Simulation summary

| crystal | space group | method | result | lab value |
|---|---|---|---|---|
| orthorhombic CuScSnTe<sub>2</sub>Se | Cmcm, orthorhombic | r²SCAN | Sc quadrupolar coupling constant C<sub>Q</sub> (absolute value) 6.11 MHz; highest NQR transition frequency for Sc 1.31 MHz; EFG tensor eigenvalue V<sub>zz</sub> for Sn 4.13 ×10²¹ V/m²; EFG asymmetry parameter η at the Sn site 0.04; EFG tensor eigenvalue V<sub>zz</sub> for Te -7.19 ×10²¹ V/m²; EFG asymmetry parameter η at the Te site 0.76 | - |
| rhombohedral GaCrV<sub>3</sub>Se<sub>8</sub> | R3m, rhombohedral | r²SCAN | Cr quadrupolar coupling constant C<sub>Q</sub> (absolute value) 1.21 MHz; highest NQR transition frequency for Cr 0.606 MHz; EFG tensor eigenvalue V<sub>zz</sub> for V 2.41 ×10²¹ V/m²; EFG asymmetry parameter η at the V site 0.90; V quadrupolar coupling constant C<sub>Q</sub> (absolute value) 3.03 MHz; highest NQR transition frequency for V 0.592 MHz | - |
| NaNbO3 | Pna21 | r²SCAN | Nb quadrupolar coupling constant C<sub>Q</sub> (absolute value) 20.0 MHz; highest NQR transition frequency for Nb 3.24 MHz | NaNbO3 (Pmc21): quadrupole coupling 20.3 MHz (for Nb, for ⁹³Nb, by nuclear magnetic resonance) |
| tetragonal NiIr<sub>3</sub>Ga<sub>4</sub> | I4/mmm, tetragonal | r²SCAN | Ga quadrupolar coupling constant C<sub>Q</sub> (absolute value) 10.1 MHz; highest NQR transition frequency for Ga 5.55 MHz | - |
| orthorhombic Ni<sub>2</sub>PdZn<sub>8</sub> | Cmmm, orthorhombic | r²SCAN | Pd quadrupolar coupling constant C<sub>Q</sub> (absolute value) 74.6 MHz; highest NQR transition frequency for Pd 22.0 MHz | - |
| monoclinic MgRuGa<sub>2</sub> | P2<sub>1</sub>/c, monoclinic | r²SCAN | Ru quadrupolar coupling constant C<sub>Q</sub> (absolute value) 58.8 MHz; highest NQR transition frequency for Ru 17.6 MHz | - |
| monoclinic Al<sub>2</sub>V<sub>2</sub>O<sub>7</sub> | C2/c, monoclinic | r²SCAN+U | V quadrupolar coupling constant C<sub>Q</sub> (absolute value) 6.83 MHz; highest NQR transition frequency for V 1.41 MHz | - |
| tetragonal LiPaAsO | P4/nmm, tetragonal | r²SCAN | As quadrupolar coupling constant C<sub>Q</sub> (absolute value) 9.03 MHz; highest NQR transition frequency for As 4.52 MHz; EFG tensor eigenvalue V<sub>zz</sub> for O 0.42 ×10²¹ V/m²; EFG asymmetry parameter η at the O site 0.00; O quadrupolar coupling constant C<sub>Q</sub> (absolute value) 0.263 MHz; highest NQR transition frequency for O 0.079 MHz | - |
| LaCu2InGe | P4/nmm | r²SCAN | In quadrupolar coupling constant C<sub>Q</sub> (absolute value) 162 MHz; highest NQR transition frequency for In 27.0 MHz; EFG tensor eigenvalue V<sub>zz</sub> for Ge 1.93 ×10²¹ V/m²; EFG asymmetry parameter η at the Ge site 0.00; Ge quadrupolar coupling constant C<sub>Q</sub> (absolute value) 9.16 MHz; highest NQR transition frequency for Ge 1.53 MHz | - |
| tetragonal BaAuAlGe<sub>2</sub> | I4mm, tetragonal | r²SCAN | Al quadrupolar coupling constant C<sub>Q</sub> (absolute value) 4.84 MHz; highest NQR transition frequency for Al 1.45 MHz; EFG tensor eigenvalue V<sub>zz</sub> for Ge -9.13 ×10²¹ V/m²; EFG asymmetry parameter η at the Ge site 0.64; Ge quadrupolar coupling constant C<sub>Q</sub> (absolute value) 43.3 MHz; highest NQR transition frequency for Ge 6.97 MHz | - |
| tetragonal ScTa<sub>2</sub>Ru<sub>3</sub> | P4/mmm, tetragonal | r²SCAN | Ta quadrupolar coupling constant C<sub>Q</sub> (absolute value) 157 MHz; highest NQR transition frequency for Ta 33.7 MHz | - |
| tantalite-(Mn) (MnTa<sub>2</sub>O<sub>6</sub>) | - | r²SCAN+U | Ta quadrupolar coupling constant C<sub>Q</sub> (absolute value) 1084 MHz; highest NQR transition frequency for Ta 228 MHz | - |
| rhombohedral Na<sub>3</sub>MnSc<sub>3</sub>Se<sub>8</sub> | R-3m, rhombohedral | r²SCAN | Mn quadrupolar coupling constant C<sub>Q</sub> (absolute value) 4.55 MHz; highest NQR transition frequency for Mn 1.37 MHz; EFG tensor eigenvalue V<sub>zz</sub> for Sc 0.79 ×10²¹ V/m²; EFG asymmetry parameter η at the Sc site 0.07; Sc quadrupolar coupling constant C<sub>Q</sub> (absolute value) 4.22 MHz; highest NQR transition frequency for Sc 0.905 MHz | - |
| RbLiU2S5 | I4/mcm | r²SCAN | Li quadrupolar coupling constant C<sub>Q</sub> (absolute value) 0.088 MHz; highest NQR transition frequency for Li 0.044 MHz | - |
| monoclinic Sn<sub>6</sub>As<sub>2</sub>Te<sub>3</sub>S | C2/m, monoclinic | r²SCAN+rVV10 | S quadrupolar coupling constant C<sub>Q</sub> (absolute value) 3.18 MHz; highest NQR transition frequency for S 1.73 MHz | - |
| Ba2Pd2Zn15 | R-3m | r²SCAN | Pd quadrupolar coupling constant C<sub>Q</sub> (absolute value) 23.1 MHz; highest NQR transition frequency for Pd 6.93 MHz | - |
| trigonal InCrSnCl<sub>6</sub> | P312, trigonal | r²SCAN+U+rVV10 | Cr quadrupolar coupling constant C<sub>Q</sub> (absolute value) 0.404 MHz; highest NQR transition frequency for Cr 0.202 MHz; EFG tensor eigenvalue V<sub>zz</sub> for Sn 3.88 ×10²¹ V/m²; EFG asymmetry parameter η at the Sn site 0.02; EFG tensor eigenvalue V<sub>zz</sub> for Cl -9.92 ×10²¹ V/m²; EFG asymmetry parameter η at the Cl site 0.99 | - |
| hexagonal Sc<sub>6</sub>NiIn<sub>2</sub> | P-62m, hexagonal | r²SCAN | In quadrupolar coupling constant C<sub>Q</sub> (absolute value) 330 MHz; highest NQR transition frequency for In 54.9 MHz | - |
| tetragonal BaZn<sub>2</sub>GeSi | I4mm, tetragonal | r²SCAN | Zn quadrupolar coupling constant C<sub>Q</sub> (absolute value) 5.49 MHz; highest NQR transition frequency for Zn 1.48 MHz; EFG tensor eigenvalue V<sub>zz</sub> for Ge 6.79 ×10²¹ V/m²; EFG asymmetry parameter η at the Ge site 0.00; Ge quadrupolar coupling constant C<sub>Q</sub> (absolute value) 32.2 MHz; highest NQR transition frequency for Ge 5.36 MHz | - |
| Dy3Ni6Al2 | Im-3m | r²SCAN | Al quadrupolar coupling constant C<sub>Q</sub> (absolute value) 7.22 MHz; highest NQR transition frequency for Al 2.17 MHz | - |
| tetragonal Ti<sub>2</sub>MnPd<sub>9</sub> | P4/mmm, tetragonal | r²SCAN | Mn quadrupolar coupling constant C<sub>Q</sub> (absolute value) 5.75 MHz; highest NQR transition frequency for Mn 1.73 MHz | - |
| YFeRu | Imma | r²SCAN | Ru quadrupolar coupling constant C<sub>Q</sub> (absolute value) 71.1 MHz; highest NQR transition frequency for Ru 21.3 MHz | - |
| orthorhombic CrMn<sub>3</sub>N | Pmn2<sub>1</sub>, orthorhombic | r²SCAN | N quadrupolar coupling constant C<sub>Q</sub> (absolute value) 0.821 MHz; highest NQR transition frequency for N 0.619 MHz | - |
| hexagonal Sm<sub>3</sub>CuGeS<sub>7</sub> | P6<sub>3</sub>, hexagonal | r²SCAN | Ge quadrupolar coupling constant C<sub>Q</sub> (absolute value) 10.9 MHz; highest NQR transition frequency for Ge 1.82 MHz | - |